C10H18MnN4O10 (C2/m): calculated and measured properties

Volume
- calculated, r2SCAN+U+rVV10: 8.75 Å³/atom
- measured: 9.31 Å³/atom (100 K, diffraction)